Calculated properties

According to PET-OMAD-S (machine-learned potential), CdPbSeTe (P3m1, no. 156) has a lowest optical phonon frequency at Γ (imaginary shown as negative) of 18.42 cm-1. At the EAM (force field) level, CoCu3 (C2/m, no. 12) (remark: without LO-TO splitting) shows a highest phonon wavenumber at q = 0 (without LO–TO splitting) of 290 cm-1. At the rev-vdW-DF2 level, H2O (Cmc21) shows an energy difference ΔE with respect to the I41/amd phase of -26.45 meV per atom. According to rev-vdW-DF2, Ta5W3C8 (R-3m) has a calculated energy gap of 0.00 eV. At the PBE level, CaSnNP (R3m, no. 160) shows a N(E) within ~0.2 eV of EF of 0.101 states/eV per atom. According to PBE, Cs3KAg2As2 (Pm) has a D_calc of 4.524 g cm⁻³, a ⟨dNN⟩ of 3.128 Å, a unit-cell edge length a of 6.792 Å, a cell length b of 6.475 Å, a cell length c of 6.991 Å and an interaxial angle β in the conventional cell of 106.4 deg. At the PBE level, Tb8FeAl3 (P6_3mc, no. 186) shows a formation energy of -0.23 eV per atom. At the LDA level, Pb2TiVO6 (P4/mmm, no. 123) shows a formation energy of -2.39 eV per atom. At the LDA level, Cr3Co3Ir2 (P-6m2, no. 187) ((0001) in-plane biaxial strain of +0.8%) shows a strain component in the direction normal to (0001) of -0.505 %. According to PBE, Ti8C5 (R-3m) (-3.6% biaxial strain in the (0001) plane) has a unit-cell edge length a of 5.914 Å, a cell length c of 15.17 Å, a D_calc of 4.804 g cm⁻³, a ⟨dNN⟩ of 2.085 Å, a d_min(C–first shell) of 2.076 Å and a longest C–neighbour distance in the first coordination sphere of 2.134 Å. Measurements on unstrained Ti8C5 (trigonal ordered, R-3m) find a = 6.115, c = 14.9 Å. According to revPBE, Nb (Fm-3m) (remark: doubtful: the cell is unstable against strain in DFT) has a C11 of -11.93 GPa, a C12 of 243.9 GPa and a C44 of -44.73 GPa. At the PBEsol level, LaSc2S4Br (P4/mmm) (remark: without LO-TO splitting) shows a highest phonon wavenumber at q = 0 (without LO–TO splitting) of 314 cm-1. At the PBE level, ordered Hf0.5Zr0.5O2 (I4_1/a, no. 88) ([001] axis strained by +1.6%, remaining dimensions unchanged) (remark: doubtful) shows a directionally averaged hole effective mass (harmonic mean) of 1.323 m_e. At the PBEsol level, ordered W0.5Mo0.5O3 (Cmcm, no. 63) (ordering with Cmcm symmetry, 100% of pairs unlike) shows a cell volume per atom of 13.9 Å³/atom. At the HSE06@PBE level, ordered Al0.25Ga0.75N (Pm, no. 6) shows a calculated Eg^dir of 3.461 eV. In experiments on Al0.25Ga0.75N (alloy, P63mc), the band gap is 3.95 eV (film, 106 nm, 300 K, spectroscopic ellipsometry). According to PBEsol, MnCoPdNi (Pmm2, no. 25) ((010) in-plane biaxial strain of -1%) has a unit-cell edge length a of 2.603 Å, a cell length b of 3.604 Å, a cell length c of 5.147 Å, a D_calc of 9.595 g cm⁻³, a ⟨dNN⟩ of 2.452 Å and a d_min(Mn–first shell) of 2.401 Å.